Calculated properties

Task: estimate the PBEsol result for NbInO4 (P2_1/c) (remark: without LO-TO splitting).
Answer: highest zone-center phonon frequency 815 cm-1
Measurements on NbInO4 (P2/c) find a highest zone-centre phonon of 817 cm⁻¹ (powder, Raman spectroscopy).

Task: estimate the PBEsol result for GaBiF6 (R-3) (+1% biaxial (11-20) strain at constant perpendicular cell length) (remark: without LO-TO splitting).
Answer: highest zone-center phonon frequency 573 cm-1

Q: What does r2SCAN give for Re4TiSc (F-43m) (using the ScTiMn4 cell parameters) (remark: without LO-TO splitting)?
A: The highest zone-center phonon frequency is 409 cm-1.

Task: estimate the PBEsol result for Zr2HfC3 (P3m1) (-1.6% (0001) biaxial strain) (remark: without LO-TO splitting).
Answer: highest zone-center phonon frequency 678 cm-1

Task: estimate the PET-OMAD-S (machine-learned potential) result for CdMg2S3 (I-4m2) (remark: without LO-TO splitting).
Answer: highest zone-center phonon frequency 363 cm-1

Q: What does PBEsol give for GaAlIn2Se4 (C2) (remark: without LO-TO splitting)?
A: The highest zone-center phonon frequency is 370 cm-1.

Q: What does r2SCAN give for HfCdN2 (R-3m) (using the MgHfN2 cell parameters) (remark: without LO-TO splitting)?
A: The highest zone-center phonon frequency is 702 cm-1.

Task: estimate the r2SCAN result for K2PdF3Br (Amm2) (remark: without LO-TO splitting).
Answer: highest zone-center phonon frequency 511 cm-1

Q: What does rVV10 give for SeO3 (P2_1/c) (remark: without LO-TO splitting)?
A: The highest zone-center phonon frequency is 966 cm-1.

Q: What does PET-OMat-S (machine-learned potential) give for La3Sb2Se (P-3m1) (remark: without LO-TO splitting)?
A: The highest zone-center phonon frequency is 147 cm-1.

Q: What does SevenNet-l3i5+D3(BJ) (machine-learned potential) give for Bi2MgTe4 (R-3m) (remark: without LO-TO splitting)?
A: The highest zone-center phonon frequency is 185 cm-1.

Task: estimate the r2SCAN result for rhombohedral AlBiO3 (R3c) (+0.8% (11-20) biaxial strain) (remark: without LO-TO splitting).
Answer: highest zone-center phonon frequency 736 cm-1

Q: What does PBEsol give for Zn2Pd (Fm-3m) (remark: without LO-TO splitting)?
A: The highest zone-center phonon frequency is 191 cm-1.

Task: estimate the PBEsol result for Ga3InNAs3 (Pm) (remark: without LO-TO splitting).
Answer: highest zone-center phonon frequency 536 cm-1

Q: What does LDA give for BiTl4Sb3 (I4/mmm) (remark: without LO-TO splitting)?
A: The highest zone-center phonon frequency is 87 cm-1.

Task: estimate the r2SCAN result for RuIrAu2 (I-4m2) (remark: without LO-TO splitting).
Answer: highest zone-center phonon frequency 189 cm-1